Calculated properties

[PET-MAD-S 1.6 (machine-learned potential)] AlN (Fm-3m), Ga_Al center, 1 in 16: substitution energy = 2.64 eV
[SevenNet-l3i5 (machine-learned potential)] AlInMgO4 (R3m): volume = 11.5 Å³/atom
[LDA] 2H-MoS2, Fe_Mo center, 1 in 8: largest spin moment on one atom = 1.658 μB
[r2SCAN] RuCoSi4 (P4/mmm) (remark: doubtful: the cell and its end members may not have kept one structure): energy of mixing from CoSi2 and RuSi2 in the Fm-3m structure = -19.00 meV/atom
[LAK] RhAg (P4/mmm): net moment = 0.59 μB/atom
[PET-OMat-S (machine-learned potential)] RuNiAgAl2 (I4mm), In substituting for Ag, 1 in 5: substitution energy = -0.22 eV
[LDA] MgH4ZnO4, 2D form: electron affinity = 1.62 eV
[r2SCAN] AlInO3 (R32): mean electron mass = 0.28 m_e
[PBEsol] rutile-type SiO2(110), 5.9 Å film: ionization energy = 8.16 eV; vs experimental value: SiO2 (amorphous): ionisation energy 9.4 eV
[PBEsol] TiAl2 (Cmmm): density of states within about 0.4 eV of the Fermi level = 0.501 states/eV per atom
[PBE0@PBE] SnPtS4 (C2/m): theoretical smallest direct gap = 2.649 eV
[PBE] delafossite PdCoO2 (R-3m), (10-10) surface, 5.0 Å film: theoretical band gap = 0.00 eV; vs experimental value: bulk PdCoO2 (R-3m): band gap 0 eV (a metal, no gap)
[PBE+D3(BJ)] TaFeSe4 (Cm): volume = 19.7 Å³/atom
[PBE] CdF2, 2D form: lattice constant a = 3.542 Å, height between the outermost atoms = 2.002 Å
[PBE] NiTiGe (Pnma): volume = 14.0 Å³/atom
[rVV10] GeBiSbTe4 (R3m), 2D form, 1 layer: theoretical band gap = 0.26 eV; vs experimental value: bulk GeBiSbTe4 (trigonal, R-3m): band gap 0.2 eV